| Formula | Space group | Case | Theory | Remark | Result | experiment |
|---|---|---|---|---|---|---|
| hcp Ag | - | -3% isotropic strain within the (0001) plane | revPBE+D3(BJ) | - | volume per atom 16.1 Å3/atom | unstrained Ag (P63/mmc): volume 17.81 Å³/atom (diffraction) |
| Ag3 Ti1 | Pm-3m, No. 221 | - | DFT (PBEsol) | without LO-TO splitting | top zone-centre optical mode 188 1/cm | - |
| Ge1 Si13 | R3m, No. 160 | +2% isotropic strain within the (0001) plane | DFT (PBE) | - | volume per atom 21.3 Å3/atom | - |
| Cd4 Te5 Zn1 | R3m, No. 160 | - | DFT (PBEsol) | - | bulk modulus B_0 44 GPa | - |
| Mo1 S2 | - | 2D slab | DFT (PBE) | - | a-axis lattice constant 3.182 Å; cell length b 5.723 Å; average nearest-neighbor distance 2.418 Å; height difference Δz between the highest and lowest atoms 3.463 Å | - |
| tetragonal rutile SnO2 | - | 4 GPa | DFT (PBEsol) | without LO-TO splitting | top zone-centre optical mode 758 1/cm | SnO2 (rutile, P42/mnm) at ambient pressure: highest zone-centre phonon 776 cm⁻¹ (B2g Raman) |
| Co6 Pd1 | C2/m, No. 12 | +2.4% (001) biaxial strain, out-of-plane dimension fixed | PET-OMat-S (machine-learned potential) | - | strain energy 16.48 meV/atom; average in-plane stress (σ_xx + σ_yy)/2 (tensile > 0) 9.093 GPa | - |
| Fe1 Ni6 Pt1 | P4/mmm, No. 123 | +3% [110] uniaxial strain, lateral dimensions fixed | DFT (PBE) | - | magnetic moment 0.87 μB/atom | - |
| As2 Ga3 P1 | Cmc21, No. 36 | - | GFN1-xTB (tight binding) | - | volume per atom 23.5 Å3/atom | - |
| MgCdInGa3O8 | R3m | - | PBE0@PBE | - | calculated bandgap energy 4.25 eV | - |
| cubic perovskite SrCoO3 | - | -2.4% (001) biaxial strain, out-of-plane dimension fixed | DFT (PBE) | - | D(E) averaged from about 0.2 eV below to about 0.2 eV above E_F 0.656 states/eV per atom; spin polarization ratio near the Fermi energy -75.54 %; largest single-site spin moment (m_max) 1.798 μB; strain energy 14.28 meV/atom; average in-plane stress (σ_xx + σ_yy)/2 (tensile > 0) -9.164 GPa | unstrained SrCoO3 (cubic perovskite, Pm-3m): ordered moment 2.1 μB (polycrystal, for Co, electrochemical synthesis) |
| BePr3PS4 | P-43m | - | PET-OMat-S (machine-learned potential) | - | E_f -1.55 eV atom⁻¹ | - |
| Ge3 Si1 | P-6m2, No. 187 | +3% strain applied along the [0001] axis | DFT-LDA | - | volume per atom 22.2 Å3/atom | - |
| C1 Si7 | P-4m2, No. 115 | - | PET-OMat-S (machine-learned potential) | - | volume per atom 17.6 Å3/atom | - |
| Hf1 O8 Si2 Zr1 | C2/m, No. 12 | - | r2SCAN meta-GGA | doubtful | CBM effective mass 1.24 mₑ | - |
| Bi2 Ge1 S1 Te3 | - | 2D slab, uniaxially strained in-plane by +3%, normal to a shortest lattice vector | DFT (PBE) | - | calculated minimum direct band gap 0.391 eV | - |